compound  symmetry  case  method  remark  ionization potential [eV]  observed
InAl2N3 (indium aluminum nitride)  P3m1  (11-20) slab, 4.9 Å film  DFT-PBE  -  4.98  -
AlBN2  -  (11-20) thin film, about 7 Å thick  DFT-PBE  -  4.96  -
rocksalt SrTe(110) surface  -  4.8 Å film  DFT-PBE  -  4.66  -
ordered In0.75Ga0.25Se  Pm  isolated sheet, 2 layers  r²SCAN+D3(BJ)  doubtful  6.00  -
3C-SiC  F-43m  (110) surface, 6.2 Å film, hydrogen-capped  DFT-PBE  -  5.17  -
BiSbTe3  R3m  isolated sheet, 1 layer  r²SCAN+D4  doubtful  5.27  -
NaBiSe2 (sodium bismuth selenide)  Fd-3m  (001) slab, 9.1 Å film  DFT-PBE  -  4.83  -
ilmenite-type ZnSnO3(0001) surface  -  4.8 Å film  DFT (LDA)  -  7.12  -
WSeS  C2/m  isolated sheet, 1 layer  r²SCAN+D3(BJ)  -  5.57  -
alpha-GeSe  Pnma  sheet, 4 layers  rev-vdW-DF2  -  4.72  GeSe (orthorhombic layered, Pnma): ionisation energy = 5.48 eV (XPS)
Bi2O2S  I4/mmm  (100) surface, 3.8 Å film  DFT (LDA)  -  5.25  -
wurtzite CdTe  P63mc  (10-10) surface, 11.9 Å film  WC  -  5.30  CdTe (phase not stated): ionisation energy = 5.78 eV (photothreshold)
HgSO4  Pmn21  (100) surface, 16.4 Å film  DFT-PBE  -  7.56  -
monoclinic HfO2(010) surface  -  7.7 Å film  HSE06@PBE  -  4.94  -
In3AsSb2(100) surface  I-4m2  6.9 Å film  HSE03  -  4.90  -
α-CdSO4  Pmn21  (100) surface, 6.6 Å film  PW91  -  7.72  -
Bi3SbSeTe5  Cm  isolated sheet, 2 layers  optB88-vdW  doubtful  4.91  -
Sb2Se3  Pnma  isolated sheet, 1 layer  RPBE+D3(BJ)  -  5.24  Sb2Se3 (orthorhombic, Pbnm setting, Pnma): ionisation energy = 5.13 eV ((100) face, XPS valence band edge and secondary electron cut-off)
ordered SrHf0.5Ti0.5O3(100) surface  I4/m  5.7 Å film  PBE+U  -  4.94  -
ordered Hf0.5Ti0.5O2(100) surface  C2/m  10.1 Å film  WC  -  5.74  -
K2Te  Fm-3m  (111) surface, 9.5 Å film  DFT-PBEsol  -  3.54  -
ordered Mg0.25Zn0.75O(11-20) surface  R3m  4.8 Å film  HSEsol  -  6.88  -
RbScO2  R-3m  (11-20) surface, 4.8 Å film  DFT-PBE  -  3.29  -
HfZrO4  -  (001) film, about 7 Å thick ({100} on the underlying tetragonal axes)  revTPSS  -  5.80  -